Simulation summary

Formula; Symmetry; Case; experiment; Theory; Remark; V/N [Å3/atom]
Sn4CoMnCr6; I4mm; -; -; DFT (PBEsol); doubtful; 14
Al2AgO3Br; Cm; -; -; SevenNet-0 (machine-learned potential); -; 16
Ti2VSi3; Amm2; +0.8% biaxial strain in the (100) plane; -; DFT (PBEsol); -; 14
VS2; R3m; -; -; rVV10; -; 18
ZrSi2CGe2; Imm2; -1.5% (100) biaxial strain; -; DFT (r2SCAN); -; 19
In7NSb6; R3m; -; -; DFT (r2SCAN); -; 32
CeRbS2; R-3m; uniaxial strain ∥ [1-100]: +1.2%; unstrained CeRbS2 (R-3m): volume 29.77 Å³/atom (293 K, diffraction); DFT (r2SCAN); -; 30
2H-MoTe2; P63/mmc; -; volume 24.96 Å³/atom (diffraction); r2SCAN+rVV10; -; 26
In4PNSb2; Amm2; -; -; PET-OMat-S (machine-learned potential); -; 28
PdCs2Se2; Immm; -; -; DFT-LDA; -; 30
MnSTe; F-43m; -; -; TM; doubtful: the cell isn't fully relaxed; 19
AgCuTlInS4; I-4; -; -; DFT (PBEsol); -; 23
Y2H2SeS3; Pm; uniaxial strain ∥ [010]: +1.5%; -; HSE06+D3(BJ); -; 21
Sn3Si2Ge; Imm2; -1% (001) biaxial strain; -; DFT-LDA; -; 26
MgGeN2; R3m; -; -; DFT (PBEsol); -; 12
ZnGeS2; P3m1; -; -; DFT-LDA; -; 19
Sr2Ba2P2O; I4/mmm; +2% (001) biaxial strain; -; DFT (PBEsol); -; 28
Zn2MgSSe2; P3m1; -; -; PET-OMat-S (machine-learned potential); -; 19
ST12 Si; -; -; Si (Fd-3m): volume 20.02 Å³/atom (diffraction); DFT (PBEsol); -; 18
IrCuK2H6; P-3m1; +1% (0001) biaxial strain; -; DFT (PBEsol); -; 14
Cu3AsS4; P-43m; -; Cu3AsS4 (Pmn21): volume 18.46 Å³/atom (diffraction); SOGGA; -; 18
NaCsSe; P42/mmc; -; NaCsSe (P4/nmm): volume 33.56 Å³/atom (diffraction); PET-OMat-S (machine-learned potential); -; 42
Mg2SiS4; I-42m; -; -; r2SCAN+SOC; -; 23
SrAgAs; P63/mmc; -; volume 24.55 Å³/atom (diffraction); PET-OMAD-S (machine-learned potential); -; 24
CsVOBr4; C2; -; -; DFT (r2SCAN); -; 32
orthorhombic PbO; -; -1% (100) biaxial strain; unstrained PbO (Pbcm): volume 19.08 Å³/atom (diffraction); DFT-LDA; -; 18
Cu2TiPt; Cmmm; -; -; OFR2; -; 13
SnGe3Se2Te2; R3m; -; -; rVV10; -; 28
Pt5PdCo2; I4/mmm; uniaxial strain ∥ [001]: -1.2%; -; DFT (r2SCAN); -; 14
SO3; P21/c; +2% biaxial strain in the (010) plane; unstrained SO3 (P21/c): volume 13.78 Å³/atom (diffraction); rVV10; -; 14
KHClI; Pm; under 8 GPa pressure; -; r2SCAN+SOC; -; 23
Mg2YAg; F-43m; -; -; hybrid DFT (HSE06); -; 23